Computed values

compound  space group  system  theory  remark  result  expt.
GeC  -  sheet, two layers, turned 180°, C over C  DFT-HSE06  -  calculated Eg 2.38 eV  -
MnCoNi  I4mm  -  DFT-PBEsol  doubtful  density 9.426 g cm⁻³; average nearest-neighbor distance 2.381 Å; cell length a 2.419 Å; cell parameter along the c axis 10.39 Å; average bond length from Mn to its 12 closest atoms 2.413 Å  -
ordered NiP0.5As0.5  P-6m2  -  DFT-PBE  doubtful: it includes the strain energy of another functional's geometry  formation energy per atom -0.31 eV atom⁻¹  -
AlIn2Sb3  P3m1  -  PET-OMat-S (machine-learned potential)  -  average volume per atom 34.3 Å³ per atom  -
ordered InSe0.5S0.5  -  free-standing 2D crystal, 2L, θ = 0°, Se-over-hollow registry  HSE06@PBE  doubtful  E_vac − E_VBM 6.48 eV  -
MoTe2  -  free-standing 2D crystal, 180°-twisted bilayer, Te-on-Mo stacking  PBE+D3(BJ)  -  binding energy per unit area between the two layers 0.588 J m-2  -
B2CHf2Zr  P3m1  -  WC  -  electronic density of states near the Fermi level (within about 0.4 eV) 0.410 states/eV per atom  -
CoFe  P-6m2  -  DFT-PBEsol  -  cell length a 2.433 Å; cell parameter along the c axis 3.887 Å; density 9.567 g cm⁻³; average nearest-neighbor distance 2.398 Å; average bond length from Fe to its 12 closest atoms 2.415 Å  CoFe (phase not stated): density 8.3 g/cm³ (Permendur, nominal 50% Co)
HfSe8Sn3  Cm  -  PBE+D3(BJ)  -  average volume per atom 25.4 Å³ per atom  -
TaTiCo4Al2  P4/mmm  1 + 1 superlattice  DFT (LDA)  doubtful  magnetic moment per atom 0.00 Bohr magnetons per atom  -
AgAuO4Tl2  P-6m2  -  SevenNet-0 (machine-learned potential)  -  average volume per atom 17.1 Å³ per atom  -
CsCl-type CsI  -  -  GW (G₀W₀@LDA)  -  calculated Eg 5.76 eV  band gap 6.14 eV (9 K, three-photon spectroscopy)
GePd  P63/mmc  -  WC  doubtful: it includes the strain energy of another functional's geometry  formation energy per atom -0.39 eV atom⁻¹  -
Al3Ga3As2Sb4  Pc  2 + 2 superlattice  DFT-PBE  -  density 4.579 g cm⁻³; average nearest-neighbor distance 2.586 Å; cell length a 10.50 Å; cell length b 8.653 Å; cell parameter along the c axis 7.402 Å; lattice parameter β (conventional cell) 90.37 deg  -
N2WZr  P-3m1  -  SevenNet-0 (machine-learned potential)  -  elastic stiffness c44 62.85 GPa; highest phonon frequency at q = 0 for the cell used in the calculation 609.7 1/cm; Poisson's ratio (Voigt–Reuss–Hill average) 0.386; longitudinal sound speed in the polycrystalline material 6.570 km/s; shear sound speed (polycrystalline) 2.827 km/s; θD from elastic constants 428.3 K  -
CdCl2  -  sheet, two layers, parallel, Cl over Cd  HSE03  -  conduction band minimum below the vacuum level 3.85 eV  -
PTe2Ti2  -  free-standing 2D crystal, two monolayers in the same orientation, tellurium above phosphorus  r²SCAN+D3(BJ)  -  work function Φ 5.02 eV  -
Ba2O6SnTi  P4/mmm  -  DFT-PBEsol  -  average volume per atom 13.3 Å³ per atom  -
ScSbSeTe2  -  sheet, two layers, turned 180°, Se over Sc  PBE+D3(BJ)  -  binding energy per unit area between the two layers 0.370 J m-2  -
MoSeTe  -  free-standing 2D crystal, 2L, θ = 0°, Se-over-hollow registry  PBE+D3(BJ)  -  cell length a 3.393 Å; average nearest-neighbor distance 2.599 Å; thickness d from the bottommost to the topmost atom 10.13 Å; vertical separation of the two layer centers 6.638 Å  -
CdHgTe2  P3m1  -  DFT-PBE  -  average volume per atom 36.7 Å³ per atom  -
GeI2LaLu  -  free-standing 2D crystal, 2L, parallel orientation, I eclipsing I  PBE+D3(BJ)  doubtful: the gap is so narrow that the bands may be crossed or inverted  calculated minimum direct band gap 0.285 eV  -
CuLiO6Ta2  R-3  2/2 superlattice  DFT-PBEsol  -  average volume per atom 10.7 Å³ per atom  -
Be2CoFe2NiSi2  P-4m2  1/1 superlattice  RPBE  -  calculated Eg 0.00 eV  -
InGaSb2  C222  -  DFT-r2SCAN  -  electronic density of states near the Fermi level (within about 0.4 eV) 0.376 states/eV per atom  -
Ca2N  R-3m  -  DFT-r2SCAN  -  average volume per atom 24.1 Å³ per atom  volume 24.02 Å³/atom (298 K, diffraction)
AgAsAuNa  Amm2  1/1 superlattice  DFT-r2SCAN  -  calculated Eg 0.00 eV  -
MgOSe  R3m  -  MACE-MPA-0 (machine-learned potential)  -  elastic stiffness c44 14.03 GPa; highest phonon frequency at q = 0 for the cell used in the calculation 551.4 1/cm  -
CuPt-ordered GaP0.5As0.5  -  -  DFT-PBEsol  -  formation energy per atom -0.35 eV atom⁻¹  -
HfTiCN  P3m1  1 + 1 superlattice  DFT (LDA)  -  density 9.925 g cm⁻³; average nearest-neighbor distance 2.172 Å; cell length a 3.052 Å; cell parameter along the c axis 5.234 Å; average bond length from N to its 6 closest atoms 2.204 Å; average bond length from C to its 6 closest atoms 2.187 Å  -
Bi2Se2Te  -  free-standing 2D crystal  r²SCAN+D3(BJ)  -  conduction band minimum below the vacuum level 4.68 eV  -
InGaTe2  -  sheet, two layers, turned 180°, Te over a hollow  PET-MAD-S 1.6+D3(BJ) (machine-learned potential)  -  binding energy per unit area between the two layers 0.271 J m-2  -